DFT results

Crystal & Symmetry & Case & Functional & Remark & Volume [Å³ per atom] & experiment \\
\hline
GeSH$_2$ & Cm & - & rVV10 & - & 18.8 & - \\
MgGeN$_2$ & R$\bar{3}$m & ε$_{biax}$ = -3% in the (10$\bar{1}$0) plane & r2SCAN meta-GGA & - & 9.0 & - \\
Ca2OsO6 & P-3 & - & DFT (PBEsol) & - & 11.5 & - \\
ThNBr & P4/nmm & - & DFT (PBEsol) & doubtful: it relaxed to a cell whose proportions differ from the given one's by over 8% & 20.6 & - \\
SrN3F & P21/m & - & BEEF-vdW & - & 15.8 & - \\
CuFr$_5$O$_2$Po & P4/mmm & - & optPBE-vdW & - & 41.7 & - \\
AgCuAl2Se4 & I-42m & - & r2SCAN meta-GGA & - & 23.0 & - \\
Ga2Te5 & I4/m & +1.5% uniaxial strain along [100] & DFT (PBEsol) & - & 30.3 & - \\
ScYCa$_4$Te$_6$ & C2/m & - & BEEF-vdW & - & 31.3 & - \\
rutile-type CrO$_2$ & - & - & PBEsol+U & not the ground state & 9.7 & volume 9.50 Å³/atom (diffraction) \\
Co2GaAl & P4/mmm & - & BEEF-vdW & - & 11.8 & - \\
Y$_2$S$_2$Te & Immm & - & r2SCAN meta-GGA & - & 30.3 & - \\
Ga$_3$NAs$_2$ & P3m1 & ε$_{biax}$ = +1.2% in the (10$\bar{1}$0) plane & r2SCAN meta-GGA & - & 19.1 & - \\
AuAgPt$_2$ & P2/m & ε$_{biax}$ = -1% in the (001) plane & rev-vdW-DF2 & - & 16.0 & - \\
NiCo$_2$Si$_3$P$_6$ & C2 & - & DFT (PBEsol) & - & 16.3 & - \\
Mg$_4$PbS$_3$Se$_2$ & C2/m & - & DFT (PBEsol) & - & 20.3 & - \\
MnV$_3$Ti$_2$ & R$\bar{3}$m & - & r²SCAN+rVV10 & - & 14.0 & - \\
Sc$_2$Sr$_3$O$_5$S & P4/mmm & ε$_{biax}$ = +1.5% in the (001) plane & AM05 & - & 16.3 & - \\
Al$_3$PBi$_2$ & P3m1 & - & LAK & - & 29.3 & - \\
IrSi$_2$ & Pnnm & - & GAM & - & 14.8 & - \\
HgSn$_5$Se$_6$ & C2/m & - & r2SCAN meta-GGA & - & 26.6 & - \\
AuNb$_2$C & R$\bar{3}$m & ε$_{biax}$ = +1% in the (10$\bar{1}$0) plane & DFT (PBEsol) & - & 14.8 & - \\
RhV$_4$ & I4/m & - & HSE06 hybrid DFT & - & 13.0 & - \\
Bi$_2$Pd$_8$PtNi & C2/m & under 6 GPa & HSE06 hybrid DFT & - & 15.4 & - \\